Simulation summary

PET-OMat-S (machine-learned potential) predicts that Ag2CeCo3 [P6/mmm, #191] has a shear modulus (Hill average) of 45.96 GPa, a Young's modulus (Hill average) of 120.9 GPa, an elastic constant C11 of 180.4 GPa, an elastic constant C12 of 97.00 GPa, an elastic constant C13 of 54.38 GPa and an elastic constant C33 of 211.9 GPa. r2SCANh predicts that ordered HgS0.5Te0.5 [P3m1, #156] ((0001) biaxial strain, ε_∥ = +2%, ε_⊥ = 0) (remark: doubtful: the k-mesh, or the interpolation on it, may be too coarse) has a theoretical smallest direct gap of 0.269 eV. DFT-PBEsol predicts that Y2MnFeO6 [P-6m2] (at 8 GPa) (remark: not the ground state) has a lattice constant a of 3.518 Å, a lattice constant c of 10.91 Å, a density of 5.458 g/cm³, a mean distance to the nearest neighbour of 1.941 Å, a shortest distance from Fe to its first shell of neighbours of 1.805 Å and a longest distance from Fe to its first shell of neighbours of 2.031 Å. MACE-MPA-0 (machine-learned potential) predicts that Pb2NbSnO6 [P4/mmm] (remark: without LO-TO splitting) has a highest zone-center phonon of 586 cm⁻¹. DFT-PBEsol predicts that BePb2SrTi [P4/nmm, #129] ((001) in-plane biaxial strain of +1.5%) (remark: doubtful) has a magnetic moment of 0.24 μB per atom. LDA (VWN) gives AuCu2In3 [P-3m1, #164] a density of states within about 0.4 eV of the Fermi level of 0.417 states/eV per atom. MACE-MPA-0 (machine-learned potential) gives O9Pb3Ti2Zr [Cmm2, #35] a shear modulus (Hill average) of 33.12 GPa, a Young's modulus (Hill average) of 85.48 GPa, a Poisson's ratio (Hill average) of 0.290, a longitudinal speed of sound in a polycrystal of 3.968 km/s, a transverse speed of sound in a polycrystal of 2.157 km/s and an elastic Debye temperature of 291.7 K. SevenNet-l3i5 (machine-learned potential) predicts that MnP-type AsFe [Pnma, #62] ((100) in-plane biaxial strain of +0.75%) has an energy relative to the unstrained cell of 0.402 meV/atom and a mean in-plane stress, positive in tension of 0.576 GPa. PBE+D3 predicts that AgF4Li [P2_1/c, #14] (external pressure of 5 GPa) (remark: doubtful) has an electron effective mass of 5.01 electron masses. PBE+U gives LiMn3O8Y [P3m1, #156] a volume of 11.1 Å³ per atom. DFT (r2SCAN) predicts that AlC2Ta3 [P6_3/mmc, #194] ((0001) in-plane biaxial strain of +1.2%) has a lattice constant a of 3.126 Å, a lattice constant c of 19.06 Å, a density of 12.23 g/cm³, a mean distance to the nearest neighbour of 2.312 Å, a shortest distance from Al to its first shell of neighbours of 2.850 Å and a longest distance from Al to its first shell of neighbours of 3.126 Å. In experiments on unstrained AlC2Ta3 (P63/mmc), a = 3.09, c = 19.16 Å and the density is 12.2 g/cm³ (theoretical density from lattice parameters). DFT-PBEsol gives Na2ClBr [Amm2] a density of 2.601 g/cm³, a mean distance to the nearest neighbour of 2.839 Å, a lattice constant a of 3.981 Å, a lattice constant b of 3.738 Å, a lattice constant c of 13.84 Å and a mean distance from the Na site to its first shell of neighbours of 3.114 Å. DFT (LDA) gives CaCdSb [P-62m] a density of 5.908 g/cm³, a mean distance to the nearest neighbour of 3.006 Å, a lattice constant a of 7.750 Å, a lattice constant c of 4.446 Å and a mean distance from the Sb site to its 9 nearest neighbours of 3.101 Å. DFT (LDA) gives α-Ti [P6_3/mmc, #194] a volume of 16.1 Å³ per atom. In the lab, it shows a volume of 17.66 Å³/atom (diffraction). DFT-PBE gives O2ScTaTe2 [P3m1, #156] (remark: doubtful: it includes the strain energy of another functional's geometry) a formation energy of -1.51 eV per atom. GW (G₀W₀@LDA) gives cubic GaN ((001) in-plane biaxial strain of +1%) a theoretical smallest direct gap of 2.901 eV. Experiment gives unstrained GaN (sphalerite, F-43m) a band gap of 3.27 eV. DFT-PBE gives BaHfO6PbSr [Pmm2, #25] (at the lattice parameters of BaSrHfTiO6) (remark: doubtful) an electron effective mass of 0.35 electron masses. DFT-PBEsol gives O2Zr [P4_2/mnm, #136] (at the lattice parameters of TiO2) a theoretical band gap of 3.99 eV. Experiment gives unstrained O2Zr (P21/c) a band gap of 5.5 eV. DFT-PBEsol predicts that δ-HfN has a density of states within about 0.2 eV of the Fermi level of 0.298 states/eV per atom, a mean Fermi velocity of 11.06 10⁵ m/s, a shear modulus (Hill average) of 173.0 GPa, a Young's modulus (Hill average) of 433.8 GPa, an elastic constant C11 of 657.0 GPa and an elastic constant C12 of 112.0 GPa. When it is measured, the shear modulus is 202 GPa (cubic), the Young's modulus is 530 GPa (fcc), the C11 is 679 GPa (295 K, neutron scattering) and the C12 is 119 GPa (295 K, neutron scattering). rev-vdW-DF2 predicts that ordered WSe0.5Te1.5 [C2/m, #12] (remark: doubtful) has an electron effective mass of 0.47 electron masses. PET-OMAD-S (machine-learned potential) gives TaNbN2 [Amm2] (Amm2 order with 42% unlike pairs) a volume of 10.7 Å³ per atom. revPBE gives chalcopyrite MgSiN2 [I-42d] an energy relative to the Pna21 structure of 29.95 meV/atom. DFT-PBE gives Al2O2Se [I4/mmm] (remark: without LO-TO splitting) a highest zone-center phonon of 702 cm⁻¹. DFT-PBEsol predicts that ordered Zr0.5Ti0.5O2 [P-4m2, #115] (external pressure of 3 GPa) has a lowest optical phonon at the zone centre (negative if imaginary) of -141.5 cm⁻¹. DFT-PBE predicts that MoReS3Se [P3m1, #156] has a theoretical band gap of 0.00 eV. SevenNet-0 (machine-learned potential) gives AlInO6ScY [R3, #146] a volume of 12.2 Å³ per atom. PET-MAD-S 1.6 (machine-learned potential) predicts that N7W3Zr4 [C2/m, #12] has a volume of 11.5 Å³ per atom. DFT-PBE predicts that BaCaO6Ti2 [P4/mmm, #123] ([110] axis strained uniaxially by -0.8%) (remark: doubtful) has a hole mass (harmonic mean over directions) of 1.245 m_e. DFT-PBEsol predicts that MoO6Te [P4/mmm, #123] (remark: doubtful: it includes the strain energy of another functional's geometry) has a formation energy of -1.35 eV per atom. PBEsol+D3 predicts that ordered Na0.5Li0.5S [P3m1, #156] ((0001) in-plane biaxial strain of +0.5%) (remark: doubtful) has a hole mass (harmonic mean over directions) of 1.262 m_e. DFT-PBEsol predicts that Sb2TaZn [R3m, #160] has a volume of 28.9 Å³ per atom. PBE+D3(BJ) predicts that Sb2Te3 [R-3m, #166] ([11-20] axis strained uniaxially by -1.5%) has an energy relative to the unstrained cell of 1.162 meV/atom and a uniaxial stress, positive in tension of -0.785 GPa.